Within r2SCAN, Co<sub>3</sub>Ge<sub>7</sub> in #229 is found to have a plasma frequency of 1.7 eV, a ⟨v_F²⟩^(1/2) of 0.34 ×10⁶ m/s, an ω<sub>log</sub> of 20 meV, a ħω̄_2 of 23 meV, a product λ⟨ω²⟩ of electron-phonon coupling strength and mean-square phonon energy of 58 meV² and a phonon energy at which the cumulative electron-phonon coupling λ(ω) reaches half its total of 21 meV.
YNiGa in Pnma was studied in r2SCAN, where its plasma frequency equals 3.5 eV, its ⟨v_F²⟩^(1/2) equals 0.38 ×10⁶ m/s, its total DOS at the Fermi level (both spins) equals 0.59 per eV per atom, its λ<sub>e</sub>-ph equals 0.51, its transport e-ph coupling strength (λ<sub>tr</sub>) equals 0.51 and its phonon energy at which the cumulative transport electron-phonon coupling reaches half its total equals 13 meV.
Within PBEsol + SOC, La<sub>3</sub>NiPd<sub>2</sub>Sn<sub>3</sub> in #189 is found to have a plasma frequency of 2.0 eV, a ⟨v_F²⟩^(1/2) of 0.37 ×10⁶ m/s, an ω<sub>log</sub> of 11 meV, a ħω̄_2 of 13 meV, a product λ⟨ω²⟩ of electron-phonon coupling strength and mean-square phonon energy of 22 meV² and a phonon energy at which the cumulative electron-phonon coupling λ(ω) reaches half its total of 12 meV.
Y<sub>3</sub>AlC<sub>3</sub> in #51 was studied in r2SCAN, where its plasma frequency equals 3.3 eV, its ⟨v_F²⟩^(1/2) equals 0.50 ×10⁶ m/s, its total DOS at the Fermi level (both spins) equals 0.30 per eV per atom, its λ<sub>e</sub>-ph equals 0.34, its transport e-ph coupling strength (λ<sub>tr</sub>) equals 0.38 and its phonon energy at which the cumulative transport electron-phonon coupling reaches half its total equals 23 meV.
IrTe2 in P-3m1 was studied in PBEsol + SOC, where its Drude plasma frequency in the a direction equals 5.0 eV and its plasma energy along the c axis equals 3.6 eV. Experimentally, it has a plasma energy of 4.84 eV (single crystal, in the basal plane, 300 K, reflectance) and a plasma energy of 4.84 eV (roughly, in the basal plane, at 300 K, by optical reflectance, on a single crystal).
Within PBEsol, gupeiite (triiron silicide) is found to have a plasma frequency of the majority-spin carriers of 2.8 eV, a majority-spin DOS at E<sub>F</sub> of 0.60 per eV per atom, a λ<sub>ep</sub> for majority-spin carriers of 0.32, a majority-spin transport electron-phonon coupling constant of 0.38, a minority-spin plasma energy of 2.4 eV and a minority-spin density of states at the Fermi level of 0.40 per eV per atom.
LaIr<sub>3</sub>B<sub>2</sub> in #191 was studied in r2SCAN, where its plasma frequency equals 4.0 eV, its ⟨v_F²⟩^(1/2) equals 0.52 ×10⁶ m/s, its ω<sub>log</sub> equals 8.8 meV, its ħω̄_2 equals 20 meV, its product λ⟨ω²⟩ of electron-phonon coupling strength and mean-square phonon energy equals 340 meV² and its phonon energy at which the cumulative electron-phonon coupling λ(ω) reaches half its total equals 7.4 meV.
SrPdIn<sub>4</sub> in #63 was studied in r2SCAN, where its Drude plasma frequency in the a direction equals 5.9 eV, its Drude plasma frequency along b equals 4.2 eV and its plasma energy along the c axis equals 4.8 eV.